Computed values

Within WC, tetragonal SnBa$_{2}$ (space group I4/mmm) is found to have a D(E) averaged from about 0.2 eV below to about 0.2 eV above E$_{F}$ of 1.014 states/eV per atom and a Fermi velocity averaged over the Fermi surface of 3.880 10⁵ m/s. Within HSE06, orthorhombic GaPtNiCa$_{2}$ (space group Imm2) (at 1.5 GPa) is found to have a D(E) averaged from about 0.2 eV below to about 0.2 eV above E$_{F}$ of 0.357 states/eV per atom. Within optB88-vdW, cubic Sn$_{2}$Co (space group Fm$\bar{3}$m) (+0.5% biaxial strain in the (001) plane) is found to have a D(E) averaged from about 0.2 eV below to about 0.2 eV above E$_{F}$ of 0.674 states/eV per atom, a Fermi velocity averaged over the Fermi surface of 4.851 10⁵ m/s, an energy relative to the unstrained structure of 0.531 meV per atom and a mean in-plane stress σ$_{∥}$ (positive = tensile) of 0.731 GPa. tetragonal GaCdIr$_{2}$ (space group P4/mmm) was studied in optB86b-vdW, where its D(E) averaged from about 0.2 eV below to about 0.2 eV above E$_{F}$ equals 0.341 states/eV per atom and its Fermi velocity averaged over the Fermi surface equals 7.140 10⁵ m/s. Within HSE06, cubic MnFe$_{7}$ (space group Im$\bar{3}$m) is found to have a D(E) averaged from about 0.2 eV below to about 0.2 eV above E$_{F}$ of 0.443 states/eV per atom, a DOS spin polarization near E$_{F}$ of -51.65 %, a G$_{H}$ of 59.88 GPa, a polycrystalline Young's modulus (Hill) of 158.1 GPa, a second-order elastic constant C$_{11}$ of 190.7 GPa and a second-order elastic constant C$_{12}$ of 124.3 GPa. In the lab, AlFe (Pm-3m) shows an ordered moment of 0 μB (for Fe). orthorhombic AlFe (space group Imma) was studied in WC, where its D(E) averaged from about 0.2 eV below to about 0.2 eV above E$_{F}$ equals 0.803 states/eV per atom, its Fermi velocity averaged over the Fermi surface equals 2.902 10⁵ m/s, its DOS spin polarization near E$_{F}$ equals -47.48 % and its largest on-site spin moment equals 1.916 μ_B. Within HSE06, orthorhombic Al$_{2}$ScSi (space group Cmcm) is found to have a D(E) averaged from about 0.2 eV below to about 0.2 eV above E$_{F}$ of 0.362 states/eV per atom. Within WC, cubic AuMgSb (space group F$\bar{4}$3m) is found to have a D(E) averaged from about 0.2 eV below to about 0.2 eV above E$_{F}$ of 0.186 states/eV per atom and a Fermi velocity averaged over the Fermi surface of 7.138 10⁵ m/s. Within PBEsol, LaZnSn2 (space group P4/nmm) is found to have a D(E) averaged from about 0.2 eV below to about 0.2 eV above E$_{F}$ of 0.452 states/eV per atom, a G$_{H}$ of 36.65 GPa, a polycrystalline Young's modulus (Hill) of 91.95 GPa, a second-order elastic constant C$_{11}$ of 114.3 GPa, a second-order elastic constant C$_{12}$ of 43.14 GPa and a second-order elastic constant C$_{13}$ of 46.03 GPa. Within optB88-vdW, orthorhombic AlY$_{2}$Si$_{3}$ (space group Imm2) is found to have a D(E) averaged from about 0.2 eV below to about 0.2 eV above E$_{F}$ of 0.384 states/eV per atom. Within r²SCAN, MoZr2TiN4 (space group Pmm2) is found to have a D(E) averaged from about 0.2 eV below to about 0.2 eV above E$_{F}$ of 0.405 states/eV per atom. kotulskite (PdTe) (space group P6$_{3}$/mmc) (-2.25% uniaxial strain along [0001]) was studied in HSE06, where its D(E) averaged from about 0.2 eV below to about 0.2 eV above E$_{F}$ equals 0.386 states/eV per atom, its Fermi velocity averaged over the Fermi surface equals 6.965 10⁵ m/s, its energy relative to the unstrained structure equals 4.050 meV per atom and its uniaxial stress (tension positive) equals -2.811 GPa. Within LDA, hexagonal GaPt$_{2}$Hf (space group P6$_{3}$/mmc) (+0.75% biaxial strain in the (11-20) plane) is found to have a D(E) averaged from about 0.2 eV below to about 0.2 eV above E$_{F}$ of 0.437 states/eV per atom. Within r2SCAN+rVV10, trigonal PtV$_{2}$S$_{2}$Se$_{4}$ (space group P3m1) is found to have a D(E) averaged from about 0.2 eV below to about 0.2 eV above E$_{F}$ of 0.427 states/eV per atom, a DOS spin polarization near E$_{F}$ of 77.78 % and a largest on-site spin moment of 1.363 μ_B. Within TM, PdAu2In4 (space group R-3m) is found to have a D(E) averaged from about 0.2 eV below to about 0.2 eV above E$_{F}$ of 0.375 states/eV per atom. Within HSE06, hexagonal In$_{2}$Ni$_{3}$Ge (space group P6/mmm) (-2.4% biaxial strain in the (11-20) plane, other dimensions held) is found to have a D(E) averaged from about 0.2 eV below to about 0.2 eV above E$_{F}$ of 0.366 states/eV per atom, an energy relative to the unstrained structure of 16.49 meV per atom and a mean in-plane stress σ$_{∥}$ (positive = tensile) of -7.384 GPa. Within r²SCAN, monoclinic Al$_{5}$NiCo (space group Cm) is found to have a D(E) averaged from about 0.2 eV below to about 0.2 eV above E$_{F}$ of 0.456 states/eV per atom. cubic InZnIrZr (space group F$\bar{4}$3m) was studied in PBEsol, where its D(E) averaged from about 0.2 eV below to about 0.2 eV above E$_{F}$ equals 0.217 states/eV per atom and its Fermi velocity averaged over the Fermi surface equals 2.716 10⁵ m/s. orthorhombic Ni$_{2}$Ge (space group Pmmn) was studied in r²SCAN, where its D(E) averaged from about 0.2 eV below to about 0.2 eV above E$_{F}$ equals 0.380 states/eV per atom, its intraband plasma frequency ω$_{p}$ (isotropic average) equals 4.158 eV and its product of resistivity and electron mean free path, averaged over directions equals 14.15 10⁻¹⁶ Ω m². Within HSE06, Ta5Cu (space group Cmmm) is found to have a D(E) averaged from about 0.2 eV below to about 0.2 eV above E$_{F}$ of 0.496 states/eV per atom. Within PBEsol, hexagonal AlMoB$_{4}$ (space group P6/mmm) (-0.8% uniaxial strain along [1-100]) is found to have a D(E) averaged from about 0.2 eV below to about 0.2 eV above E$_{F}$ of 0.376 states/eV per atom, an energy relative to the unstrained structure of 0.933 meV per atom and a uniaxial stress (tension positive) of -4.397 GPa. Within PBEsol, orthorhombic AgPtCd$_{2}$ (space group Pmmm) is found to have a D(E) averaged from about 0.2 eV below to about 0.2 eV above E$_{F}$ of 0.325 states/eV per atom, a Fermi velocity averaged over the Fermi surface of 9.633 10⁵ m/s, a G$_{H}$ of 35.90 GPa, a polycrystalline Young's modulus (Hill) of 98.40 GPa, an intraband plasma frequency ω$_{p}$ (isotropic average) of 7.354 eV and a product of resistivity and electron mean free path, averaged over directions of 10.11 10⁻¹⁶ Ω m². Within HISS, cubic AgAuSrBa (space group F$\bar{4}$3m) is found to have a D(E) averaged from about 0.2 eV below to about 0.2 eV above E$_{F}$ of 0.678 states/eV per atom, a Fermi velocity averaged over the Fermi surface of 5.643 10⁵ m/s, a G$_{H}$ of 13.63 GPa, a polycrystalline Young's modulus (Hill) of 35.37 GPa, a second-order elastic constant C$_{11}$ of 49.34 GPa and a second-order elastic constant C$_{12}$ of 19.10 GPa. tetragonal Cu$_{2}$YGe$_{2}$ (space group I4/mmm) was studied in HSE06, where its D(E) averaged from about 0.2 eV below to about 0.2 eV above E$_{F}$ equals 0.177 states/eV per atom. tetragonal InCaN (space group P4/nmm) was studied in optB86b-vdW, where its D(E) averaged from about 0.2 eV below to about 0.2 eV above E$_{F}$ equals 0.127 states/eV per atom. Within AM05, Sc3S2 (space group R-3m) (+4.5% shear strain between [11-20] and [0001]) is found to have a D(E) averaged from about 0.2 eV below to about 0.2 eV above E$_{F}$ of 0.958 states/eV per atom. hexagonal Sn$_{2}$AuNi$_{3}$ (space group P6/mmm) (on the lattice of Ni3InSn2) was studied in HSE06, where its D(E) averaged from about 0.2 eV below to about 0.2 eV above E$_{F}$ equals 0.375 states/eV per atom, its DOS spin polarization near E$_{F}$ equals -0.65 % and its largest on-site spin moment equals 0.086 μ_B. Within r²SCAN, trigonal RuW$_{3}$N$_{4}$ (space group P$\bar{3}$m1) is found to have a D(E) averaged from about 0.2 eV below to about 0.2 eV above E$_{F}$ of 0.542 states/eV per atom. In4BiSb3 (space group I4mm) (at 0.5 GPa) was studied in r2SCAN+D4, where its D(E) averaged from about 0.2 eV below to about 0.2 eV above E$_{F}$ equals 0.302 states/eV per atom. Within HSE06, tetragonal GaW$_{2}$Ti (space group P4/mmm) is found to have a D(E) averaged from about 0.2 eV below to about 0.2 eV above E$_{F}$ of 0.417 states/eV per atom and a Fermi velocity averaged over the Fermi surface of 5.281 10⁵ m/s. Within vdW-DF3-opt2, orthorhombic Ni$_{2}$Ti (space group Cmcm) (remark: doubtful: the average over energy may be far from the value at the Fermi level itself, and can even change the other way) is found to have a D(E) averaged from about 0.2 eV below to about 0.2 eV above E$_{F}$ of 0.890 states/eV per atom. Within PBEsol, trigonal Zr$_{2}$ScN$_{3}$ (space group P$\bar{3}$m1) is found to have a D(E) averaged from about 0.2 eV below to about 0.2 eV above E$_{F}$ of 0.262 states/eV per atom, a G$_{H}$ of 169.2 GPa, a polycrystalline Young's modulus (Hill) of 413.9 GPa, a second-order elastic constant C$_{11}$ of 468.3 GPa, a second-order elastic constant C$_{12}$ of 131.4 GPa and a second-order elastic constant C$_{13}$ of 149.2 GPa.